Computed values

Nb2W2Mo [#12], -1% biaxial strain in the (001) plane by PET-OMAD-S (machine-learned potential) => volume 16 Å³ per atom
ordered InAs0.25Sb0.75 [#115], at 2 GPa by GGA-PBE => lowest optical phonon at the zone centre (negative if imaginary) 34.57 cm⁻¹
ZnSnO2 [#129] by LDA => calculated band gap 1.3 eV
bcc elemental tantalum, at 20 GPa by r²SCAN => density of states within about 0.2 eV of the Fermi level 1.149 states/eV per atom, mean Fermi velocity 6.855 10⁵ m/s, Drude plasma energy (mean over directions) 9.765 eV, resistivity times mean free path, ρλ (mean over directions) 3.957 10⁻¹⁶ Ω m² [experiment: Ta (Im-3m) at ambient pressure: plasma energy = 7.2 eV (295 K, Drude fit)]
KBaTiBiO6 [#216], at 12 GPa by revPBE => mean electron mass 0.35 electron masses
Ba2LaNbO6 [Fm-3m] by GGA-PBE => volume 17 Å³ per atom [experiment: Ba2LaNbO6 (C2/m): volume = 16.10 Å³/atom (diffraction)]
NiO, sheet by RPBE => work function 4.4 eV
ordered Hg0.25Cd0.75S0.5Se0.5 [#156], +2% biaxial strain in the (0001) plane by GGA-PBEsol => volume 27 Å³ per atom
δ-HAlO2 [#31], at 5 GPa by GGA-PBE => volume 7 Å³ per atom [experiment: HAlO2 (Pmn21) at ambient pressure: volume = 7.05 Å³/atom (diffraction)]
CdCrMnO4 [#15], +5.4% shear strain between [100] and [010] by AM05 => largest spin moment on one atom 3.579 μB
lead metastannate (PbSnO3) [#99] by LDA => mean electron mass 0.28 electron masses
diniobium pentoxide (Nb2O5) [#65], +2.4% uniaxial strain along [100] by GGA-PBEsol (remark: doubtful: it includes the strain energy of another functional's geometry) => energy relative to the unstrained cell 8.377 meV/atom
rock-salt NbC [Fm-3m], -0.8% biaxial strain in the (001) plane by PET-OMat-S (machine-learned potential) => lowest optical phonon at the zone centre (negative if imaginary) 467.5 cm⁻¹
ordered In0.5Ga0.5N [#123] by PET-OMat-S (machine-learned potential) => volume 12 Å³ per atom
CsCl-type BeNi by r²SCAN => density of states within about 0.2 eV of the Fermi level 0.468 states/eV per atom, mean Fermi velocity 4.368 10⁵ m/s
tetragonal strontium magnesium tungstate by GGA-PBE => calculated band gap 3.0 eV [experiment: optical gap = 3.6 eV (onset of absorption, approximate)]